Task: estimate the r2SCAN meta-GGA result for Ba$_{2}$ZnS$_{3}$ (Pnma).
Answer: volume 26.9 Å³/atom
When Ba2ZnS3 (Pnma) is measured, the volume is 26.74 Å³/atom (diffraction).

Task: estimate the DFT (PBEsol) result for LiCuSb (F$\bar{4}$3m) (wavelength: 555, thickness: 10).
Answer: CIELAB a* 19, CIELAB b* 67, CIE 1976 a,b chroma 70, solar absorptance of a flat surface 29 %, visible light transmittance of a film 10 nm thick 85 % and width of the photon-energy range with indefinite permittivity 0.00 eV

Task: estimate the DFT (PBEsol) result for LiLaSbAs (P4/nmm).
Answer: electrical resistivity at 300 K 18.0 μΩ·cm

Task: estimate the r2SCAN meta-GGA result for Cs4GeBr3Cl3 (R3c).
Answer: computed direct band gap 4.40 eV